First-principles data

Ga2Se3, (010)-oriented slab, approx. thickness 12 Å, Te instead of the outermost Se / WC / electron affinity: 3.86 eV
Tl3Br2I (P-6m2), (11-20) surface, 4.5 Å film / r2SCAN / electron affinity: 2.34 eV
HfZrO4 (Pc), (010) surface, 5.2 Å film / PBE0@PBE / electron affinity: 2.39 eV
monoclinic ordered Sn0.5Ge0.5BrI (P2/m), isolated sheet, 1-layer / r2SCAN+rVV10 / electron affinity: 4.09 eV
monoclinic ordered Mg0.25Cd0.25Zn0.5O (010) (Cm), 6.6 Å thin film / PBEsol / electron affinity: 4.45 eV
MoWTe4, sheet / PBEsol / electron affinity: 3.66 eV
trigonal ordered Cd0.5Mg0.5Te (11-20) (P3m1), 4.6 Å thin film / PBE / electron affinity: 3.26 eV
rutile GeO2 (100) (P42/mnm), 20.1 Å thin film / SCAN / electron affinity: 6.70 eV
monoclinic ordered PtS0.5Se1.5 (Pm), isolated sheet, 2 ML / LDA (remark: doubtful) / electron affinity: 4.78 eV
monoclinic ordered WS1.5Se0.5 (Pm), isolated sheet, 2 ML / vdW-DF-C09 (remark: doubtful) / electron affinity: 3.80 eV
orthorhombic ordered Sn0.5Si0.5O2 (110) (C2221), 10.2 Å thin film / PW91 / electron affinity: 5.89 eV
ZrSe3, isolated sheet / PBEsol / electron affinity: 4.99 eV
ilmenite-type LiNbO3 (0001), 4.6 Å thin film / LDA / electron affinity: 2.84 eV [observed: LiNbO3 (R3c): electron affinity = 1.5 eV]
WS2 (P63/mmc), sheet, 1 layer / rev-vdW-DF2 / electron affinity: 3.99 eV [observed: WS2 (R3m): electron affinity = 3.62 eV (film, 1 layer, inverse photoemission with UPS)]
In2GaP3 (Imm2), (100) surface, 4.0 Å film / HSE06@PBE / electron affinity: 3.39 eV
tetragonal YScInN3 (110) (I4mm), 9.4 Å thin film / LDA / electron affinity: 3.22 eV
diamond cubic Si (001) (Fd-3m), 5.4-Å-thick slab passivated with hydrogen / PBEsol / electron affinity: 3.45 eV
bronze-phase TiO2 (001), 12.5 Å thin film / PBE / electron affinity: 4.56 eV [observed: TiO2 (rutile, P42/mnm): electron affinity = 3.9 eV (approximate)]
Na2ZnHfO4 (C2/m), (010) surface, 6.3 Å film / PBEsol / electron affinity: 2.69 eV
rhombohedral ordered MoSe1.75S0.25 (R3m), isolated sheet, 2 ML / HSE06@PBE (remark: doubtful) / electron affinity: 3.47 eV
monoclinic ordered SnS0.25Se1.75 (Pm), isolated sheet, 2 ML / HSE06 (remark: doubtful) / electron affinity: 5.18 eV
orthorhombic HfSiO4 (010) (Cmmm), 9.8 Å thin film / revPBE / electron affinity: 5.54 eV
tetragonal SnIrO4 (110) (I41md), 9.3 Å thin film / PBEsol / electron affinity: 6.17 eV
NaNO2 (Imm2), (100) surface, 5.3 Å film / r2SCAN / electron affinity: 2.95 eV
monoclinic ordered Ga0.25Al0.75N (010) (Cm), 4.7 Å thin film / HSE06@PBE / electron affinity: 3.22 eV
tetragonal ordered Ge0.5Si0.5O2 (100) (P-421m), 6.5 Å thin film / PBEsol+D3 / electron affinity: 5.46 eV
tetragonal MgTa2O6 (001) (P42/mnm), 4.6 Å thin film / PBE / electron affinity: 5.56 eV
Pb2SeSO6, isolated sheet / r2SCAN (remark: doubtful) / electron affinity: 1.86 eV
ordered SnS0.5Se0.5, isolated sheet / HSE06@PBE / electron affinity: 3.03 eV
vacancy-ordered double perovskite Cs2SnCl6 (Fm-3m), (110) surface, 3.7 Å film / HSE06@PBE / electron affinity: 3.47 eV
trigonal ordered CdSe0.5Te0.5 (11-20) (P3m1), 11.1 Å thin film / PBE / electron affinity: 4.09 eV
trigonal CaBe2As2 (11-20) (P-3m1), 5.7 Å thin film / LDA / electron affinity: 3.70 eV